Computed values

Within DFT-HSE06, CsCd4P3 in P4/mmm is found to have a calculated bandgap energy of 1.20 eV.
Within an optimally tuned hybrid with spin-orbit coupling, K3Ba3AsP2 in P-62m is found to have a calculated bandgap energy of 1.44 eV.
Within r²SCAN+rVV10, TlAg4Te4 in C2/m is found to have a volumetric mass density of 7.65 g/cm³, an energy above the lowest-energy combination of other phases of 34 meV/atom, a cohesive energy (E_coh) of 2.88 eV atom⁻¹ and a DOS at the Fermi level of 0.19 per eV per atom.
LiBe2BS4 in I-4 was studied in GW (G0W0 from r²SCAN), where its calculated bandgap energy equals 4.37 eV.
Within DFT-r2SCAN, Bi2SiO5 in Cmc21 is found to have a maximum directional lattice thermal conductivity at 300 K from the Boltzmann transport equation with r2SCAN of 3.15 W/m·K, a Λ at κ_cum/κL = 0.5 (r2SCAN phonon BTE, 300 K) of 3.8 nm, a direction-averaged phonon thermal conductivity of the isotopically pure crystal at 300 K from the Boltzmann transport equation with r2SCAN of 1.94 W/m·K and a r2SCAN BTE 4ph share of heat-carrying phonon scattering at T = 300 K of 21 %.
Within r²SCAN+rVV10, K2Hf3Se6 in C2/m is found to have a formation enthalpy of -1.56 eV atom⁻¹.
Within DFT-HSE06, IrAsS in Pmn21 is found to have a calculated bandgap energy of 1.73 eV.
Within DFT-r2SCAN, Y2CO in R-3m is found to have a formation enthalpy of -1.95 eV atom⁻¹.
Mg2GeO4 in Fd-3m (temperature: 300, bands: hse06, carriers: electrons, doping: 19) was studied in AMSET (r²SCAN's bands fitted to HSE06's, with spin-orbit coupling), where its thermoelectric power from AMSET for 10¹⁹ electrons/cm³ at 300 K equals -147 μV K⁻¹, its n-type PF_max at 300 K calculated with AMSET equals 3.9 μW/(cm K²) and its peak n-type ZT at 300 K with an assumed lattice thermal conductivity equals 0.11.
K2O2 in Immm was studied in DFT-r2SCAN, where its volumetric mass density equals 2.41 g/cm³, its energy above the lowest-energy combination of other phases equals -91 meV/atom and its cohesive energy (E_coh) equals 3.03 eV atom⁻¹. Measurements on K2O2 (Cmce) find a density of 2.4 g/cm³.
BaPtCl6 in R-3 was studied in DFT-r2SCAN, where its formation enthalpy equals -1.47 eV atom⁻¹. Experiment gives BaPtCl6 (phase not stated) a formation enthalpy of -284.9 kcal/mol (298 K).
Ga3Al2SiSb4 in P1 was studied in DFT-PBEsol, where its fully quasi-harmonic average linear thermal expansivity at 300 K using the PBEsol functional equals 5.3 10⁻⁶/K and its degree of compensation of positive thermal expansion by NTE modes at T = 300 K, calculated with PBEsol equals 35 %.
RbNa3(SO4)2 in P-3m1 was studied in r²SCAN+rVV10, where its formation enthalpy equals -2.00 eV atom⁻¹.
Within DFT-PBEsol, Be2Al2S5 in C2 is found to have a formation enthalpy of -1.05 eV atom⁻¹.
Within PBEsol against the same mixture, KNaCl2 in Imma (compare: mixture) is found to have a PBEsol decomposition energy ΔE_decomp (compound minus competing-phase mixture) of 32 meV/atom.
Within r²SCAN+rVV10, AlI3 in P21/c is found to have a formation enthalpy of -0.73 eV atom⁻¹. Experiment gives AlI3 (P21/c) a formation enthalpy of -75.2 kcal/mol, or -0.815 eV/atom (298 K).
Hg2InNbF6 in R3 was studied in r²SCAN+rVV10, from the optical spectrum, where its intraband plasma frequency equals 2.92 eV.
ZrNbAlC in P-6m2 was studied in DFT-r2SCAN, where its total magnetic moment per atom equals 0.00 μB per atom.
Within DFT-r2SCAN, TiPd5Cd2 in I4/mmm is found to have a formation enthalpy of -0.51 eV atom⁻¹.
Within r²SCAN+rVV10, TlCl in I41/amd is found to have a formation enthalpy of -1.19 eV atom⁻¹. When TlCl (Pm-3m) is measured, the formation enthalpy is -1.058 eV/atom (298 K).
LiNbWO4 in Pmm2 was studied in r²SCAN+U, where its volumetric mass density equals 7.43 g/cm³ and its energy above the lowest-energy combination of other phases equals 135 meV/atom.
Within DFT-r2SCAN, BH in Fmmm is found to have a calculated bandgap energy of 0.00 eV.
Within DFT-PBEsol, TiNbRu2 in Pm-3m is found to have a formation enthalpy of -0.46 eV atom⁻¹.
Within DFT-r2SCAN, PaAu2Tl in Fm-3m is found to have a calculated bandgap energy of 0.00 eV.
B11 TiCu was studied in DFT-PBEsol, where its volumetric mass density equals 6.69 g/cm³ and its DOS at the Fermi level equals 0.61 per eV per atom. In experiments on TiCu (amorphous), the density is 6.25 g/cm³.
Within r²SCAN+rVV10, from the Fermi surface, Sr2Ga2Se in R-3m is found to have an average plasma frequency ωp of 2.53 eV.
PdH in P63/mmc was studied in r²SCAN+rVV10, where its current spin polarization (I_maj − I_min)/(I_maj + I_min) equals 0.0 %, its rms electron velocity at the Fermi level equals 7.74 10⁵ m/s, its smallest unscreened plasma frequency for any polarisation direction equals 6.51 eV, its resistivity–MFP product equals 8.7 10⁻¹⁶ Ω m², its resistivity–mean free path product along the most favorable axis equals 8.7 10⁻¹⁶ Ω m² and its resistivity–mean free path product along the least favorable axis equals 8.8 10⁻¹⁶ Ω m².
Within r²SCAN+rVV10, Li5Pt2 in P4/mbm is found to have a V/N of 14.9 Å3/atom.
BaPbLaF7 in Cm was studied in DFT-r2SCAN, where its formation enthalpy equals -3.80 eV atom⁻¹.
Li9Cu5Si5 in R3m was studied in r²SCAN, for the best-conducting or the mean polarisation, where its lowest plasmon excitation energy (polarization-averaged or polarized along the best-conducting direction) equals 2.12 eV.
Within DFT-HSE06, Ge(SeO3)2 in Pa-3 is found to have a calculated bandgap energy of 5.82 eV. As measured, Ge(SeO3)2 (P21/c) has a band gap of 5.27 eV (powder, optical diffuse reflectance).
Within an independent-particle absorption spectrum (r²SCAN+rVV10, shifted to HSE06's gap), LiBC in P63/mmc is found to have a Δn(589 nm) of 1.406, a n(589 nm) of 5.03 and a calculated absorption onset offset E_onset − Eg of 0.35 eV.